DFT results

Q: What does PET-OMat-S (machine-learned potential) give for HfMgNiZn (F-43m)?
A: The longitudinal sound speed in the polycrystalline material is 4.428 km s⁻¹, the polycrystalline transverse sound velocity is 2.333 km s⁻¹ and the Θ_D (elastic) is 308.1 K.

Task: estimate the PBEsol result for BrHITl (Ima2).
Answer: longitudinal sound speed in the polycrystalline material 2.033 km s⁻¹, polycrystalline transverse sound velocity 1.071 km s⁻¹ and Θ_D (elastic) 115.5 K

Q: What does PBEsol give for CuMn2InTe4 (I-42m)?
A: The longitudinal sound speed in the polycrystalline material is 3.394 km s⁻¹, the polycrystalline transverse sound velocity is 1.601 km s⁻¹ and the Θ_D (elastic) is 174.4 K.

Task: estimate the r2SCAN result for rock-salt GaN (Fm-3m).
Answer: longitudinal sound speed in the polycrystalline material 7.836 km s⁻¹, polycrystalline transverse sound velocity 4.653 km s⁻¹ and Θ_D (elastic) 726.3 K
Experiment gives GaN (P63mc) a longitudinal speed of sound of 7.8 km/s (from the single-crystal elastic constants), a transverse speed of sound of 4.44 km/s (from the single-crystal elastic constants) and a Debye temperature of 600 K (298 K).